DFT results

At the MACE-MPA-0 (machine-learned potential) level, SnMgO3 [R32, rhombohedral] shows an atomic volume of 11.6 Å³/atom.
At the SevenNet-0 (machine-learned potential) level, a neutral O vacancy (site 5 of 6) in Zn2MgO3 [P3m1, trigonal] (36-atom cell, chemical potentials of the pure elements) shows a defect formation enthalpy ΔH_f of 6.07 eV.
According to DFT (LDA), a (11-20) film of ordered In0.5Ga0.5Sb (approx. thickness 9 Å, As instead of the outermost Sb) has a calculated minimum vertical band gap of 1.054 eV.
According to DFT (r2SCAN), CoAuAs2(11-20) [P-3m1, trigonal] (film thickness 3.8 Å) has an electronic DOS in a window of about ±0.2 eV centered on the Fermi energy of 0.499 states/eV per atom.
At the DFT (LDA) level, a neutral native Zr interstitial in ZrCl3 [P63/mcm, hexagonal] (24-atom supercell, Zr-rich conditions) (remark: doubtful: it includes the strain energy of another functional's geometry) shows a defect formation enthalpy ΔH_f of 1.15 eV.
At the DFT-PBEsol level, ordered Zr0.5Ti0.5N(11-20) [R-3m, rhombohedral] (film thickness 4.7 Å) (remark: doubtful) shows an electronic DOS in a window of about ±0.2 eV centered on the Fermi energy of 0.525 states/eV per atom.
At the SevenNet-l3i5 (machine-learned potential) level, AlNaGe [P4/nmm, tetragonal] shows a formation enthalpy of -0.21 eV/atom.
At the DFT-PBE level, ordered ZnGe0.5Si0.5N2 [Pc, monoclinic] (remark: doubtful) shows a formation enthalpy of -0.43 eV/atom.
According to DFT-PBEsol, α-PbO2-type SnO2(001) (film thickness 10.5 Å) has an E_vac − E_CBM of 6.68 eV. In experiments on SnO2 (P42/mnm), the electron affinity is 4.9 eV.
According to HSE06@PBE, the (10-10) surface of wurtzite ZnTe [P63mc] (14.8 Å film) has a calculated minimum vertical band gap of 2.478 eV. When ZnTe (P63mc) is measured, the band gap is 2.3 eV (nanostructure, micro-photoluminescence of single nanowires at room temperature).
At the mBJ level, SnZrSrBaO6 [I-4, tetragonal] shows a calculated energy gap of 5.18 eV.
According to DFT (r2SCAN), Ge substituting for Al (4-fold site) in ordered In0.5Ga0.5AlSe3 [Cm, monoclinic] (25% Ge-doped) has a cell length a of 16.80 Å, a lattice parameter b of 3.839 Å, a lattice parameter c of 10.71 Å, a mean distance between the dopant and its 4 nearest neighbours of 2.503 Å and a per-atom volume change ΔV/V_0 of 1.007 %.
At the PET-OMAD-S (machine-learned potential) level, the (10-10) surface of YF3 [P-3m1] (6.8 Å film) shows a surface energy σ of 0.36 J m-2.
According to DFT-PBEsol, GaIn5As2P4 [P1, triclinic] has a conduction-band effective mass of 0.04 m0.
According to DFT (r2SCAN), a neutral Ti-on-Mo antisite in TiMoN2 [P-3m1] (36-atom cell) has a mean outward displacement of first-shell atoms from the defect site of -0.028 Å and a maximum atomic displacement in the host lattice of 0.053 Å.
At the PBE0 level, Hf substituting for Zr in Sn2ZrS6 [P-3m1, trigonal] (sublattice concentration 1/4) shows a calculated largest energy gap near the Fermi level of 2.402 eV and a calculated HOMO-LUMO gap of 2.402 eV.
According to SevenNet-l3i5 (machine-learned potential), zinc-blende InSb [F-43m] has an aggregate compressional wave velocity V_P of 3.162 km/s, a transverse wave speed c_T in a polycrystalline solid of 1.490 km/s and a Debye temperature Θ_D from the average sound velocity of 150.3 K. Experimentally, it has a longitudinal speed of sound of 3.66 km/s (298 K), a transverse speed of sound of 1.91 km/s (293 K) and a Debye temperature of 203 K.
According to DFT-PBE, a neutral K vacancy in perovskite ZnKF3 (35-atom host supercell) (remark: doubtful) has a net spin magnetisation per cell of 0.331 μB and a highest spin moment of any atom of 0.018 μB.
According to r2SCAN+D3(BJ), a sheet of In2AsBi [P4mm, tetragonal] (3 layers thick) has an electronic DOS in a window of about ±0.2 eV centered on the Fermi energy of 0.235 states/eV per atom.
According to SevenNet-0 (machine-learned potential), a neutral H interstitial defect in Mo2W5C7 [Cm, monoclinic] (42-atom cell, chemical potentials of the pure elements) has a defect formation enthalpy ΔH_f of 1.72 eV.
At the PBE+D3(BJ) level, YScCl6 [R3] shows an incompressibility of 15 GPa.
According to DFT (LDA), VF3 [R-3c, rhombohedral] has a magnetic moment of 0.50 μB per atom.
According to EAM (force field), AuAg(101) [P4/mmm, tetragonal] (film thickness 9.4 Å) has a surface energy σ of 0.95 J m-2.
According to hybrid DFT (HSE06), SnGeSi4(010) [Cm, monoclinic] (H-terminated 4.0 Å slab) has an E_vac − E_CBM of 2.65 eV.
At the DFT-PBE level, neutral antisite As on the In sublattice in Ga5InP5As [P3m1, trigonal] (48-atom host supercell) shows a mean outward displacement of first-shell atoms from the defect site of 0.009 Å and a maximum atomic displacement in the host lattice of 0.126 Å.
At the PBE+D3(BJ) level, a sheet of ordered Hf0.5Zr0.5Se1.25Te0.75 [Pm, monoclinic] (2 layers thick) shows a mean nearest-neighbour distance of 2.719 Å, a height difference Δz between the highest and lowest atoms of 9.800 Å and a mean layer spacing of 6.347 Å.
According to PBE+D3(BJ), a sheet of BiSb3Te6 [Pm, monoclinic] (1-layer slab) has an ionization energy of 5.02 eV.
According to MACE-MPA-0+D3(BJ) (machine-learned potential), Ga3In3AsPSb4 [Cm, monoclinic] has an incompressibility of 52 GPa.
At the HSE06@PBE level, rock-salt MgS(001) (film thickness 10.4 Å) shows a calculated minimum vertical band gap of 4.264 eV.
According to DFT-PBE, ZnHgCdSe3 [P3m1, trigonal] has an atomic volume of 28.0 Å³/atom.
According to DFT (r2SCAN), a neutral N vacancy (site 6 of 6) in GaAl2N3 [Cm] (24-atom cell) (remark: doubtful: the moment doesn't fit the electron count, so bands are partly filled on this k-mesh) has a calculated largest energy gap near the Fermi level of 2.205 eV and a calculated HOMO-LUMO gap of 0.000 eV. In experiments on GaAl2N3 (alloy, P63mc), the band gap is 4.87 eV (film, optical transmittance and reflectance).
At the HSE06@PBE level, wurtzite SiC(10-10) (H-terminated 8.0 Å slab) shows an ionization energy of 5.61 eV.